Computed values

ordered AlSb0.6As0.4 in I-4m2
functional: PET-MAD-S 1.6 (machine-learned potential)
volume: 26.8 Å³/atom

MgZnO2 in Pmn21, -3% uniaxial strain along [010]
functional: rigid-ion Morse (force field)
volume: 11.8 Å³/atom

Ti3WO8 in C2/m, (010)-plane biaxial strain: +2.25%
functional: CHGNet 0.3.0 (machine-learned potential)
volume: 11.3 Å³/atom

rhombohedral AlBiO3, at a pressure of 2.5 GPa
functional: PET-OMat-S (machine-learned potential)
volume: 11.2 Å³/atom

NaBiSn2O6 in P4mm
functional: SevenNet-0 (machine-learned potential)
volume: 14.0 Å³/atom

delta′-Ti2N, (001)-plane biaxial strain: +1%
functional: GFN1-xTB (tight binding)
volume: 12.3 Å³/atom
expt.: unstrained Ti2N (I41/amd): volume = 12.58 Å³/atom (diffraction)

ordered Si0.5Ge0.5 in Amm2
functional: PET-MAD-S 1.6 (machine-learned potential)
volume: 21.4 Å³/atom

CoAu2Ag in C2/m, +1.6% uniaxial strain along [100]
functional: PET-OMat-S (machine-learned potential)
volume: 16.5 Å³/atom

InAu in Fm-3m
functional: DFT (PBE)
volume: 23.8 Å³/atom

Pt in Fm-3m
functional: rSCAN
volume: 15.3 Å³/atom
expt.: volume = 15.09 Å³/atom (diffraction)

Al2VGe in P4/mmm
functional: SevenNet-l3i5 (machine-learned potential)
volume: 15.0 Å³/atom

Ni3Co in R-3m, -1.5% axial strain in the [0001] direction
functional: DFT (PBEsol)
volume: 10.3 Å³/atom

Sn2ZrGeSi2N8 in Pm, -1.5% axial strain in the [001] direction
functional: DFT-LDA
volume: 13.5 Å³/atom

VWTiC2 in R3m, (0001)-plane biaxial strain: +1.2%
functional: DFT (PBEsol)
volume: 11.1 Å³/atom

TiNb3Ru8 in P-4m2
functional: MACE-MPA-0 (machine-learned potential)
volume: 15.5 Å³/atom

ordered Ga0.5Sc0.5N in P3m1
functional: DFT (PBE)
volume: 13.2 Å³/atom